DFT results

According to r²SCAN, BiCa2Sb in R3m has a formation energy per atom of -0.9 eV/atom.

According to HSE, Pd3Nb in P6_3/mmc has a B0 of 216 GPa.

At the OFR2 level, Ti substituting for Nb (site 1 of 3) in Nb5Mo in P4/mmm (1 in 20) (remark: doubtful: it includes the strain energy of another functional's geometry) shows an energy of substitution of 0.2 eV.

According to HSE, neutral germanium on the tin site (site 1 of 2) in Ge2Si5C5Sn2 in R3m (supercell size: 42 atoms) has an average DOS within approximately ±0.4 eV of the Fermi level of 0.106 states/eV per atom.

According to r2SCAN+D3(BJ)-ATM, a substitutional arsenic impurity at the sulfur site in AlCuSSe in Cc (site fraction 1/10) has an energy of substitution of 2.3 eV.

According to vdW-DF, the (100) surface plane of YBO2Se in Cmc2_1 (5.6 Å slab) has an ionisation energy of 5.2 eV.

According to HISS, a 2D slab of SnB2O3F2 in P31m (1 layer thick) has a theoretical VBM–CBM gap of 5.6 eV. As measured, bulk SnB2O3F2 (P31m) has a band gap of 5.1 eV (powder, UV-vis reflectance).

At the HSE level, the (010) surface plane of Nb3B4 in Immm (8.2 Å slab) shows a theoretical VBM–CBM gap of 0.0 eV. As measured, bulk Nb3B4 (Immm) has a band gap of 0 eV (metallic, no gap).

According to r²SCAN, a film with its surfaces parallel to the (100) planes of IrHf2Si2 (~8 Å thick, indexed on the ordered crystal's axes, outermost Ir replaced by Ni) has an average DOS within approximately ±0.2 eV of the Fermi level of 0.748 states/eV per atom.

At the r2SCAN+rVV10 level, the (010) surface plane of AlZn5Cu6 in Cmmm (6.3 Å slab) shows a surface energy σ of 1.6 J/m^2.

At the GGA-PBEsol level, the (100) surface plane of GdSr2O4 in Pbam (6.1 Å slab) shows a net magnetic moment μ of 0.9 μB/atom.

At the GGA-PBEsol level, a substitutional gold impurity at the zirconium site in tetragonal zirconia (site fraction 1/16) shows an energy of substitution of 12.1 eV.

At the BEEF-vdW level, a substitutional niobium impurity at the molybdenum site in Mo2Si in I4/mcm (site fraction 1/16) shows an average DOS within approximately ±0.4 eV of the Fermi level of 0.768 states/eV per atom.

According to HSE, MoTaN2 in P-3m1 has an average DOS within approximately ±0.2 eV of the Fermi level of 0.331 states/eV per atom and an average Fermi velocity of 7.263 10⁵ m/s.

According to MACE-MPA-0 (machine-learned potential), AuPd8Fe2 in C2/m has a shear modulus (VRH average) of 54.07 GPa, a Hill Young's modulus EH of 145.4 GPa, a νH of 0.344, a speed of sound (longitudinal, polycrystalline) of 4.445 km s⁻¹, a S-wave velocity of the polycrystalline material of 2.167 km s⁻¹ and a Debye temperature derived from elastic moduli of 292.5 K.

According to GGA-PBEsol, Ti3VAl2C2 in P-3m1 has a formation energy per atom of -0.7 eV/atom.

At the optB88-vdW level, a substitutional hafnium impurity at the nickel site in rhombohedral perovskite NiLaO3 (x_Hf = 25%) shows an average DOS within approximately ±0.4 eV of the Fermi level of 0.214 states/eV per atom, a spin polarisation near the Fermi level of -2.85 %, a total spin moment ms of the cell of 3.847 μB and a maximum site-projected spin moment of 1.214 μB.

At the HSE level, the (010) surface of CrPt5 in Cmmm (11.7 Å film) shows an electron work function of 5.4 eV.

At the r²SCAN level, ReW2S4Se2 in Cm (remark: doubtful: it includes the strain energy of another functional's geometry) shows a formation energy per atom of -0.6 eV/atom.

At the GGA-PBEsol level, CuYSi in P6_3/mmc shows a theoretical VBM–CBM gap of 0.0 eV.

According to HSE06+D3, a sheet of Zr2Se3Te in Cm (1 layer) has a theoretical min. direct gap of 0.641 eV.

According to PET-MAD-S 1.6 (machine-learned potential), a neutral vacant titanium site (next to 9 Al and 3 Ti) in Al5NbTi4 in Cm (30-atom supercell, referenced to the pure elements) has an E_form of 1.9 eV.

According to DFT-LDA, Pb substituting for Si in Ir3Si in I4/mcm (1 in 8) (remark: doubtful: it includes the strain energy of another functional's geometry) has an energy of substitution of 4.2 eV.

At the r²SCAN level, the (100) surface plane of AlIn2ScN4 in I-4 (12.0 Å slab) shows a theoretical min. direct gap of 0.353 eV.

At the HSE03 level, a substitutional iridium impurity at the titanium site (6-fold site) in epsilon-titanium monoxide (site fraction 1/18) shows an average DOS within approximately ±0.4 eV of the Fermi level of 0.134 states/eV per atom.

At the r2SCAN+D3(BJ)-ATM level, a substitutional selenium impurity at the sulfur site (site 4 of 4) in Sc5S7 in C2/m (site fraction 1/21) shows an average DOS within approximately ±0.4 eV of the Fermi level of 0.238 states/eV per atom.

At the HSE level, rubidium hexafluorobromate in R-3m shows an a-axis lattice constant of 7.867 Å, a unit cell dimension c of 7.762 Å, a D_calc of 3.345 g/cm³, an average nearest-neighbour interatomic distance of 2.010 Å and a mean bond length at the Rb site for 12-fold coordination of 3.103 Å.

According to r2SCAN+D3(BJ), a neutral Pt vacancy (site 4 of 4) in HfPt4Se9Te in P3m1 (45-atom cell) has an average DOS within approximately ±0.4 eV of the Fermi level of 0.295 states/eV per atom.

According to mBEEF, a substitutional tungsten impurity at the molybdenum site in MoVSb4 in Cm (site fraction 1/6) has an average DOS within approximately ±0.4 eV of the Fermi level of 0.491 states/eV per atom.

At the HSE level, a neutral S vacancy (site 3 of 3) in Na2Ga2GeS6 in Fdd2 (44-atom cell) shows a theoretical largest spacing between adjacent energy levels near the Fermi level of 3.247 eV and a theoretical highest occupied to lowest unoccupied eigenvalue gap of 3.247 eV. When undoped Na2Ga2GeS6 (orthorhombic, Fdd2) is measured, the band gap is 3.1 eV.

According to r²SCAN, a neutral Ca vacancy (12-fold site) in Ca5Ag in C2/m (36-atom cell) has an average outward displacement of the defect's nearest neighbors of -0.014 Å and a maximum host-atom displacement of 0.092 Å.

At the r²SCAN level, Ag substituting for Ni in NiTa2O6 in P42/mnm (1 in 4) (remark: doubtful: the moment doesn't fit the electron count, so bands are partly filled on this k-mesh) shows a total spin moment ms of the cell of 6.333 μB and a maximum site-projected spin moment of 1.698 μB.